PBEsol run on tr6-calcium disilicide, V_Si× defect (site 1 of 2), simulation box of 24 atoms (remark: doubtful) finished: DOS near EF (about ±0.4 eV) = 0.262 states/eV per atom
r2SCAN+D3(BJ) run on Ag₂In₂GeSe₆ in Cc, monoclinic, vanadium-on-germanium substitution, 1 out of 4 (remark: doubtful: it includes the strain energy of another functional's geometry) finished: substitution energy = -0.70 eV
rVV10 run on HfTaSe2Te2 in P2/m finished: DOS near EF (about ±0.4 eV) = 0.454 states/eV per atom
PET-OMAD-S (machine-learned potential) run on Nb₁₄MoRh in P4/mmm, tetragonal, Ta_Nb defect (site 1 of 5), 1 out of 28 finished: substitution energy = 0.03 eV
DD-r2SCANH run on zinc oxide in I4cm, tetragonal, Ni_Zn defect, 1 out of 16 finished: theoretical largest spacing between adjacent energy levels near the Fermi level = 3.422 eV, theoretical E_gap (HOMO-LUMO) = 3.422 eV, M_tot per cell = 2 μB, maximum spin magnetic moment on a single atom = 1.744 μB; vs measured: undoped ZnO (hexagonal): band gap = 3.2 eV (300 K, direct)
PBEsol run on Y₂ScAg in P4/mmm, tetragonal finished: minimum optical phonon frequency ω_min at the Γ point (imaginary modes negative) = 91.74 cm-1
HSE06 run on Nb₄V₂C₃ in P31m, trigonal, (101̄0)-oriented surface, film thickness 9.1 Å finished: electron work function = 3.28 eV
PBEsol run on YV₂Pd₉ in P4/mmm, tetragonal, Au_Pd defect (site 2 of 4), 1 out of 18 finished: DOS near EF (about ±0.4 eV) = 0.744 states/eV per atom, spin polarization around the Fermi energy = 72.14 %, M_tot per cell = 4.406 μB, maximum spin magnetic moment on a single atom = 1.200 μB
r2SCAN run on Sc4CoCu3 in P4/mmm finished: V/N = 16.6 Å³/atom
HSE12 run on Cs₂HfF₄Cl₂ in C2/m, monoclinic, S_Cl defect, 1 out of 8 finished: theoretical largest spacing between adjacent energy levels near the Fermi level = 3.582 eV, theoretical E_gap (HOMO-LUMO) = 2.592 eV, M_tot per cell = 1 μB, maximum spin magnetic moment on a single atom = 0.531 μB
r2SCAN run on ScFe6Sn6 in P6/mmm, Zn substituting for Sn (site 3 of 3), 1 in 18 finished: DOS near EF (about ±0.4 eV) = 0.480 states/eV per atom, spin polarization around the Fermi energy = -18.40 %, M_tot per cell = 43.33 μB, maximum spin magnetic moment on a single atom = 2.698 μB
rev-vdW-DF2 run on Ta₄WMo, (110) slab, approx. thickness 9 Å, Fe instead of the outermost W finished: DOS near EF (about ±0.2 eV) = 0.924 states/eV per atom
vdW-DF2 run on Sc₃Mn₂PdGe₃ in Amm2, orthorhombic (remark: not the ground state; doubtful: it includes the strain energy of another functional's geometry) finished: formation enthalpy = -0.47 eV per atom
PBEsol run on KNaGdTaO₅ in P4/nmm, tetragonal, (100)-oriented surface, film thickness 11.3 Å finished: net magnetization = 0.78 μB per atom
LDA run on VPdAu in I4mm, tetragonal, (110)-oriented surface, film thickness 3.9 Å (remark: doubtful: it includes the strain energy of another functional's geometry) finished: surface energy per unit area = 2.33 J/m^2
r2SCAN run on TaCo2Al in Fm-3m, Zn substituting for Co, 1 in 16 finished: substitution energy = 1.40 eV
r2SCAN run on BeZnSi₂P₄ in I4̄, tetragonal finished: lattice parameter a = 5.243 Å, length of lattice vector c = 10.34 Å
PBEsol run on VTaO₄ in P2/c, monoclinic, Oᵢ× defect, simulation box of 24 atoms finished: DOS near EF (about ±0.4 eV) = 0.290 states/eV per atom, spin polarization around the Fermi energy = 94.76 %, M_tot per cell = 6 μB, maximum spin magnetic moment on a single atom = 1.293 μB
AM05 run on Rb2PdH4 in I4/mmm finished: V/N = 21.6 Å³/atom; vs measured: Rb2PdH4 (P42/mnm): volume = 20.60 Å³/atom (diffraction)
PBEsol run on La₈Ge₅Te in I4̄, tetragonal finished: DOS near EF (about ±0.4 eV) = 0.703 states/eV per atom
HSE06 run on MgYRh in Pnma, orthorhombic, (010)-oriented surface, film thickness 8.1 Å (remark: doubtful: it includes the strain energy of another functional's geometry) finished: surface energy per unit area = 1.19 J/m^2
HSE06 run on Zr₂RhAu₆ in C2/m, monoclinic, (010)-oriented surface, film thickness 5.8 Å finished: electron work function = 4.55 eV
HSE06 run on Ga₆P₄SbAs in C222, orthorhombic, As_Ga× defect (next to 4 P), simulation box of 48 atoms finished: theoretical largest spacing between adjacent energy levels near the Fermi level = 0.790 eV, theoretical E_gap (HOMO-LUMO) = 0.790 eV
PET-OMat-S (machine-learned potential) run on MgZnSSe in Cm, monoclinic, Li_Zn defect (site 1 of 3), 1 out of 9 finished: substitution energy = -0.34 eV
MVS run on Ta₃V in Fm3̄m, cubic, (110)-oriented surface, film thickness 9.1 Å finished: DOS near EF (about ±0.2 eV) = 1.274 states/eV per atom
BEEF-vdW run on Fe₆Co in R3̄m, rhombohedral (remark: doubtful: it includes the strain energy of another functional's geometry) finished: formation enthalpy = -0.01 eV per atom
r2SCAN+SOC run on HfAu₅ in Cmmm, orthorhombic, (010)-oriented surface, film thickness 18.1 Å (remark: doubtful: it includes the strain energy of another functional's geometry) finished: surface energy per unit area = 1.06 J/m^2
PET-OMat-S (machine-learned potential) run on Pd₃Ag₈ in C2/m, monoclinic finished: compression modulus = 106 GPa
HSE12s run on VSn₃S₈ in R3̄m, rhombohedral, Sn_S× defect (next to 2 Sn and 1 V), simulation box of 24 atoms finished: M_tot per cell = 4 μB, maximum spin magnetic moment on a single atom = 1.859 μB
PET-OMat-S (machine-learned potential) run on Au3In4Sn2 in I-4m2 finished: compression modulus = 45 GPa
HSE06 run on MgCd₂Se₃ in C2, monoclinic finished: theoretical electronic band gap = 1.45 eV
HISS run on chromium monogermanide in P6/mmm, hexagonal, (101̄0)-oriented surface, film thickness 18.6 Å (remark: doubtful) finished: electron work function = 4.26 eV